Computed values

## Pb2Zn2SSe3 (R3m)
GW (G0W0 from r2SCAN) results
calculated bandgap energy: 0.91 eV

## Sn2Mg2S3Se (Pmm2, #25)
PBEsol results
remark: doubtful: the gap is so narrow that the bands may be crossed or inverted
calculated bandgap energy: 0.14 eV

## TaWMoRh (P4mm)
HSEsol results
calculated bandgap energy: 0.00 eV

## SrB2C2 (I4/mcm, #140), at the lattice parameters of CaB2C2
r2SCANh results
calculated bandgap energy: 0.76 eV

## Sc5CuS8 (F-43m, #216)
r2SCAN results
calculated bandgap energy: 1.23 eV

## TeSe2 (R-3m, #166), (0001) biaxial strain, ε = +1%
rev-vdW-DF2 results
calculated bandgap energy: 0.00 eV

## Li2TaNbSe6 (R3, #146)
HSE06 results
calculated bandgap energy: 1.28 eV

## MoAgCu2 (Pmm2)
HSE06 results
calculated bandgap energy: 0.00 eV

## CaH2S2 (P-3m1, #164)
HSE06+D3(BJ) results
calculated bandgap energy: 4.56 eV

## SnGe2C (R3m, #160), under an applied pressure of 2 GPa
HSEsol results
calculated bandgap energy: 0.00 eV

## TiSe3 (P21/m)
PBEsol+DMFT results
calculated bandgap energy: 0.00 eV

## Ba3Al2Zn (P4/mmm, #123)
AM05 results
calculated bandgap energy: 0.00 eV

## rhombohedral perovskite lanthanum aluminium oxide, +1.2% strain applied along the [1-100] axis
r2SCAN50+SOC results
calculated bandgap energy: 8.27 eV
lab value: unstrained LaAlO3 (perovskite, R-3c): band gap = 5.6 eV

## CaO (Pm-3m)
HSE06 results
calculated bandgap energy: 4.49 eV
lab value: CaO (Fm-3m): band gap = 6.9 eV (direct, from optical data)

## Sr2AgCuS4 (C2/m, #12)
r2SCAN0+SOC results
calculated bandgap energy: 1.66 eV

## KLiTl2O2 (Cm, #8)
DD-RSH-CAM results
calculated bandgap energy: 2.66 eV

## MgO2 (Pa-3), -3% biaxial strain in the (001) plane
GW (G0W0 from HSE06) results
calculated bandgap energy: 8.48 eV
lab value: MgO2 (Pa-3): optical gap = 4.41 eV (nanostructure, UV-Vis absorption)

## La2C2N4IBr (Pm, #6)
HISS results
calculated bandgap energy: 4.27 eV

## Ga3AlAs3Sb (R3m, #160)
HISS+SOC results
calculated bandgap energy: 0.71 eV

## RbTlBa2Br6 (R3)
HSE06 results
calculated bandgap energy: 5.25 eV

## TaTi3C2N2 (P4/mmm, #123)
MN15-L results
calculated bandgap energy: 0.00 eV

## ordered Sc0.5Ga0.5N (Pmc21, #26)
RS-DDH results
calculated bandgap energy: 3.73 eV

## ordered Si0.5Ge0.5 (Imm2, #44)
HSE03+SOC results
calculated bandgap energy: 0.88 eV
lab value: Si0.5Ge0.5 (alloy, amorphous): optical gap = 1.45 eV (film, hydrogenated a-Si,Ge:H, about 50 at.% Ge, glow discharge, Tauc plot)

## InSbS (C2/m, #12)
LDA results
calculated bandgap energy: 0.71 eV

## V3WGa2C2 (P3m1)
MS-PBEl results
calculated bandgap energy: 0.00 eV

## CdTlPSe (R3m, #160), at the lattice parameters of CdInPSe
HSE06 results
calculated bandgap energy: 0.41 eV

## La2Al2S (R-3m), on the lattice of La2Al2Se
rSCAN results
calculated bandgap energy: 0.00 eV

## BeHgZnS3 (Imm2, #44), (100) biaxial strain, ε = +0.75%
ωB97X results
calculated bandgap energy: 7.09 eV

## SrHfV2O8 (C2/m, #12), +0.75% strain applied along the [001] axis
vdW-DF2 results
calculated bandgap energy: 2.78 eV

## InSe (indium(II) selenide) (C2/m, #12), (100) biaxial strain, ε = +1.5%
optB88-vdW results
remark: doubtful: it relaxed to a cell whose proportions differ from the given one's by over 8%
calculated bandgap energy: 0.71 eV
lab value: unstrained InSe (R3m): band gap = 1.26 eV (300 K, Photoluminescence)

## Cs2SrZn2S4 (C2/m)
HSE06 results
calculated bandgap energy: 3.43 eV

## Mg4Hg2Te3S3 (P1, #1)
LAK results
calculated bandgap energy: 1.70 eV